1. MnGe in P213: r2SCAN meta-GGA volume 14 Å³/atom
2. Al2 Se2 Te1 in Cc: r2SCAN+rVV10 volume 27 Å³/atom
3. rock-salt protactinium monocarbide: r2SCAN meta-GGA volume 16 Å³/atom
4. C1 Ga2 Ta4 in C2/m: r2SCAN meta-GGA volume 16 Å³/atom
5. magnesium cyanamide (MgCN2) in R-3m: rev-vdW-DF2 volume 11 Å³/atom
6. Sn1 Y1 Zn1 in P6_3/mmc: r2SCAN+rVV10 volume 22 Å³/atom
7. Sc4NiPt2 in R-3m: r2SCAN meta-GGA volume 19 Å³/atom
8. Ba3TaAs3O in Pnma: r2SCAN meta-GGA volume 32 Å³/atom
9. 6H-strontium manganite: r2SCAN meta-GGA volume 11 Å³/atom
10. Fe2 Ni3 in I4/mmm: r2SCAN meta-GGA volume 11 Å³/atom
11. Cu1 Ge1 Lu1 in P-6m2: r2SCAN meta-GGA volume 18 Å³/atom
12. Al1 Cu3 S4 in I-42m: r2SCAN meta-GGA volume 18 Å³/atom
13. N3 Sr3 W1 in P6_3/m: r2SCAN meta-GGA volume 21 Å³/atom
14. TiV3 in Cmmm: r2SCAN meta-GGA volume 14 Å³/atom
15. Cd2 Mg1 O3 in Cmc2_1: r2SCAN meta-GGA volume 15 Å³/atom
16. Mn8 Rh1 in I4/mmm: r2SCAN meta-GGA volume 14 Å³/atom
17. Cd3 Mn1 Te4 in Pmm2: HSE06 hybrid DFT volume 35 Å³/atom
18. double perovskite barium indium tantalate: r2SCAN+rVV10 volume 14 Å³/atom
19. Au1 Co2 Y5 in I4/mcm: r2SCAN meta-GGA volume 24 Å³/atom
20. F6 O4 Pb1 Zr3 in Fm-3m: r2SCAN meta-GGA volume 12 Å³/atom
21. Al3 Co5 in P4/mmm: r2SCAN meta-GGA volume 11 Å³/atom
22. C1 Hf4 O1 in P-3m1: r2SCAN+rVV10 volume 16 Å³/atom
23. BaCrF5 in P212121: r2SCAN meta-GGA volume 14 Å³/atom
24. Ga1 Ge2 Mg6 in Immm: DFT (PBEsol) volume 22 Å³/atom
25. La2ZnPtO6 in P21/c: r2SCAN+rVV10 volume 12 Å³/atom
26. K1 Nb6 Se8 in P-3: r2SCAN meta-GGA volume 21 Å³/atom
27. O3 Pd1 Sr2 in Immm: HSE06 hybrid DFT volume 15 Å³/atom [measured: volume = 15.05 Å³/atom (diffraction)]
28. CeRuC2 in Amm2: r2SCAN meta-GGA volume 14 Å³/atom
29. germanium diselenide (GeSe2) in Fdd2: r2SCAN+rVV10 volume 29 Å³/atom
30. aluminum monoxycarbide (Al2CO) in Pna2_1: r2SCAN+rVV10 volume 11 Å³/atom
31. tetragonal BaO2 in I4/mmm: r2SCAN+rVV10 volume 16 Å³/atom [measured: volume = 16.33 Å³/atom (diffraction)]
32. Au2 Se4 Si1 Sr1 in C222_1: r2SCAN+rVV10 volume 25 Å³/atom